Computed values

| formula | symmetry | case | method | remark | result | lab value |
|---|---|---|---|---|---|---|
| orthorhombic AuNb | Cmme, no. 67 | compare: elements | RPBE | - | volume in RPBE 18.32 Å³ per atom; formation energy in RPBE -0.116 eV per atom | - |
| orthorhombic Fe6Ga6Nd | Immm, no. 71 | compare: mixture | RPBE | 4f levels left out | volume in RPBE 15.00 Å³ per atom; formation energy in RPBE -0.263 eV per atom | - |
| trigonal Ag2Mg3Pt | P-3m1, no. 164 | compare: mixture | RPBE | - | volume in RPBE 18.19 Å³ per atom; formation energy in RPBE -0.449 eV per atom | - |
| WO3 | P4/nmm | compare: elements | RPBE | - | volume in RPBE 14.92 Å³ per atom; formation energy in RPBE -2.031 eV per atom | volume = 13.83 Å³/atom (diffraction); WO3 (monoclinic, P21/c): formation enthalpy = -2.184 eV/atom (298 K) |
| orthorhombic Se3SrZr | Pnma, no. 62 | compare: mixture | RPBE | - | volume in RPBE 27.58 Å³ per atom; formation energy in RPBE -1.538 eV per atom | - |
| K5Te3 | I4/m | compare: mixture | RPBE | - | volume in RPBE 42.16 Å³ per atom; formation energy in RPBE -0.957 eV per atom | volume = 37.56 Å³/atom (diffraction) |
| tetragonal Pt8V | I4/mmm, no. 139 | compare: elements | RPBE | - | volume in RPBE 15.56 Å³ per atom; formation energy in RPBE -0.273 eV per atom; largest moment on an atom in RPBE 0.00 μB | - |
| chalcopyrite BeGeP2 | - | compare: mixture | RPBE | - | volume in RPBE 18.16 Å³ per atom; formation energy in RPBE -0.275 eV per atom | - |
| orthorhombic As4EuSr2 | Fdd2, no. 43 | compare: elements | RPBE | - | volume in RPBE 29.49 Å³ per atom; formation energy in RPBE -0.912 eV per atom; largest moment on an atom in RPBE 6.77 μB | - |